Simulation summary

| formula | symmetry | system | observed | functional | remark | result |
|---|---|---|---|---|---|---|
| InGaAl2N4 | Pm | Ga-site Mg, 1/4 substitution | - | SevenNet-l3i5+D3(BJ) (machine-learned potential) | - | ΔE_sub 0.66 eV |
| Ge3C | P6_3mc | (11-20) facet, slab thickness = 7.3 Å | - | PBE | - | IP 4.29 eV |
| Be2Ta | Fd-3m | Cu substituting for Ta, 1 in 8 | - | r2SCAN+SOC | - | near-Fermi-level density of states (DOS, window half-width ≈ 0.4 eV) 0.497 states/eV per atom |
| sodium bismuth sulfide (NaBiS2) | Fdd2 | (1 0 0) facet, slab thickness = 4.1 Å | - | PET-OMAD-S (machine-learned potential) | - | γ_surf 0.31 J m⁻² |
| ScLuAl2O6 | P-3m1 | O-site Cl (site 1 of 3), 1/18 substitution | - | r2SCAN | - | ΔE_sub 6.06 eV |
| CoNiGe2 | Pmc2_1 | (0 1 0) facet, slab thickness = 6.0 Å | - | LDA | - | near-Fermi-level density of states (DOS, window half-width ≈ 0.2 eV) 0.485 states/eV per atom |
| MnP-type nickel monosilicide | - | (1 0 0) facet, slab thickness = 7.7 Å | - | PBE+D2 | - | near-Fermi-level density of states (DOS, window half-width ≈ 0.2 eV) 0.579 states/eV per atom |
| Al5P3As2 | Imm2 | (1 0 0) facet, slab thickness = 7.9 Å | - | RPBE | - | IP 5.55 eV |
| orthorhombic SrCuO2 | - | (0 0 1) facet, slab thickness = 8.0 Å | - | optB86b-vdW | - | IP 4.17 eV |
| GdPt3 | Pm-3m | (1 1 1) facet, slab thickness = 7.1 Å | - | PBEsol | - | γ_surf 1.75 J m⁻² |
| CuPt-ordered GaAlAs2 | - | (11-20) facet, slab thickness = 6.0 Å | - | PBE+D3(BJ) | - | E_vac − E_CBM 4.93 eV |
| CdZnTe2 | R3m | (11-20) facet, slab thickness = 9.0 Å | - | PBE | - | IP 5.30 eV |
| PtCu5 | C2/m | (1 0 0) facet, slab thickness = 20.9 Å | - | PBEsol | - | γ_surf 1.85 J m⁻² |
| SnSi3Ge4 | Cm | Si-site B (site 1 of 3), 1/12 substitution | - | LDA | doubtful: it includes the strain energy of another functional's geometry | ΔE_sub 0.74 eV |
| InAlAsP | P3m1 | As-site Si, 1/9 substitution | - | r2SCAN | - | lattice parameter along the a axis 4.079 Å; c lattice constant 6.733 Å; average bond length at the dopant site (4 nearest neighbors) 2.478 Å; per-atom volume change ΔV/V_0 0.008 % |
| Sc2AlGaO6 | R3 | - | - | PBEsol | - | ΔH_f -3.04 eV per atom |
| In2Ga3AlN6 | P3m1 | neutral N vacancy defect (site 2 of 6), 36-site supercell, all Δμ = 0 relative to the elemental phases | - | PBE | - | energy of formation 2.59 eV |
| HfTe3 | P21/m | sheet, 1 layer | - | PBE+D3(BJ) | - | ΔH_f -0.53 eV per atom |
| carbon (C) | R-3m | 2D sheet, 3L | C (graphene, P63/mmc): work function = 4.34 eV (monolayer, film) | rev-vdW-DF2 | - | electron work function 4.46 eV |
| Ge4TeSe3 | - | 2D sheet | - | LDA | - | ΔH_f -0.05 eV per atom |
| ScInGa2O6 | P-3m1 | - | - | PBE | - | theoretical maximum gap around the Fermi energy 2.153 eV; theoretical ε(lowest unoccupied) − ε(highest occupied) 2.153 eV |
| CrCS | Pmn2_1 | (1 0 0) facet, slab thickness = 7.2 Å | - | LDA | doubtful: the cell's symmetry or starting geometry may have kept it from a lower structure | electron work function 4.73 eV |
| CdZnSeS | I2_12_12_1 | - | - | PET-OMat-S (machine-learned potential) | - | volume 24.8 Å^3/atom |
| GeSi3O8 | P2/m | - | - | PBE0@PBE | - | theoretical maximum gap around the Fermi energy 6.668 eV; theoretical ε(lowest unoccupied) − ε(highest occupied) 6.668 eV |
| InAlS3 | R32 | - | - | LDA | - | C33 150.6 GPa; C44 33.14 GPa; maximum zone-centre phonon frequency ω_max of the modelled cell 378.8 cm-1; isotropic Poisson ratio (VRH) 0.323; polycrystalline longitudinal sound velocity 5.953 km/s; v_t (polycrystal) 3.046 km/s |
| TiCrV2O8 | C2/m | - | - | LDA | - | maximum atom-resolved spin moment 2.202 Bohr magnetons |
| chalcopyrite MgSnAs2 | I-42d | (110) surface, 10.8 Å film | - | r2SCAN | - | E_vac − E_CBM 4.34 eV |
| ruthenium(IV) oxide (RuO2) | - | (100)-oriented slab, approximately 11 Å thick | - | PBEsol | - | near-Fermi-level density of states (DOS, window half-width ≈ 0.2 eV) 0.586 states/eV per atom |
| α-manganese(II) telluride | - | neutral Te vacancy defect, manganese-rich, 36 atoms/cell | - | PET-OMat-S (machine-learned potential) | doubtful: it relaxed to a cell whose proportions differ from the given one's by over 8% | energy of formation 1.83 eV |
| rhombohedral BaTiO3 | R3m | - | BaTiO3 (tetragonal, P4mm): band gap = 3.3 eV | HSE03 | - | theoretical bandgap 3.77 eV |
| B3 zinc(II) oxide | - | (1 1 0) facet, slab thickness = 8.2 Å | ZnO (P63mc): ionisation energy = 7.82 eV (photothreshold) | HSE06@PBE | - | IP 7.48 eV |
| sodium iridate (Na2IrO3) | C2/m | neutral Na vacancy defect (site 3 of 3), 36-site supercell | - | PBEsol | - | average outward breathing displacement of the defect's nearest neighbours 0.046 Å; maximum host-atom displacement Δr_max 0.107 Å |